* Rh in Fm-3m, +2.4% uniaxial strain along [111]: revTPSS volume 13.7 Å³/atom [measured: unstrained Rh (Fm-3m): volume 13.75 Å³/atom (diffraction)]
* In3Ru2Ti3 in P-62m: SevenNet-0 (machine-learned potential) volume 18.0 Å³/atom
* HfIn2Nb3 in P1, biaxial ε_∥ = -1%, (001) plane: DFT (r2SCAN) volume 19.5 Å³/atom
* La3Y2AlO9 in P3m1: hybrid DFT (HSE06) volume 14.2 Å³/atom
* C4H10NO5Re in Pca2_1, under 1.5 GPa pressure: r²SCAN+D3(BJ) volume 8.5 Å³/atom [measured: C4H10NO5Re (Pca21) at ambient pressure: volume 9.40 Å³/atom (100 K, diffraction)]
* Ge2Hf2V in P4/mbm: hybrid DFT (HSE06) volume 17.1 Å³/atom
* Ag2CdSe3SnTe in Amm2: DFT (PBEsol) volume 28.7 Å³/atom
* CaCu2GeSe4 in I-4: DFT (r2SCAN) volume 24.5 Å³/atom
* SrSnO3 (strontium stannate) in Imma, +2.4% axial strain in the [010] direction: PBEsol+D3(BJ) volume 13.5 Å³/atom [measured: unstrained SrSnO3 (Pnma): volume 13.07 Å³/atom (diffraction)]
* Pb7SiSn2 in Cm: DFT (r2SCAN) volume 38.0 Å³/atom
* YInF6 in R-3: DFT-LDA (remark: doubtful: it relaxed to a cell whose proportions differ from the given one's by over 8%) volume 13.9 Å³/atom
* Ag3Al2InSe6 in I-4: PET-MAD-S 1.6 (machine-learned potential) volume 25.7 Å³/atom